Calculated properties

[r2SCAN+rVV10] MnSb2O6 (P-31m): bulk modulus B_0 = 137 GPa
[HSE06] stephanite (Ag5SbS4): computed minimum vertical gap between the valence and conduction bands = 1.57 eV [measured: band gap 1.62 eV (stephanite, powder, diffuse reflectance spectroscopy)]
[r2SCAN] LaSc2Cu9 (R-3m): net spin moment = 0.0 μB/atom
[a search for surface states (r2SCAN+rVV10)] ReAlGe (I4mm) (remark: may differ on a face or cut of like energy): computed portion of the bandgap spanned by surface states = 0.24 eV
[optB86b-vdW] Ca4Se3 (R-3m): energy barrier for interlayer sliding = 4.91 meV Å⁻², sliding barrier ΔE_slide (larger value if there are two inequivalent gaps) = 4.91 meV Å⁻²
[r2SCAN, against HSE06's band edges] cristobalite-type BAsO4 (I-4), Be on B's site: deepest defect energy level (above the VBM or below the CBM, whichever is closer) = 2.21 eV, E_A − E_V of the dopant = 2.21 eV
[r2SCAN+rVV10] BaCdCl4 (P4/nbm): modulus of elasticity in shear = 8 GPa, Young's modulus = 23 GPa
[r2SCAN+rVV10] chalcopyrite AgAlS2 (I-42d): atomic volume = 21 A^3/atom [measured: volume 20.80 Å³/atom (diffraction)]
[r2SCAN+rVV10] Ba12PtAu6 (R-3): density = 6.26 g/cm3, energy relative to the most stable decomposition products = 35 meV/atom, cohesion energy = 3.51 eV/atom, total DOS at the Fermi energy = 0.78 per eV per atom
[r2SCAN+rVV10] Sc5GaTe4 (I4/m): atomic volume = 24 A^3/atom
[r2SCAN+rVV10] Sn3Ge8VTe12 (Cm): density = 6.16 g/cm3, energy relative to the most stable decomposition products = 71 meV/atom, cohesion energy = 3.35 eV/atom
[r2SCAN] BaAu2S2 (I4_1/amd): formation energy from the elements = -1.1 eV/atom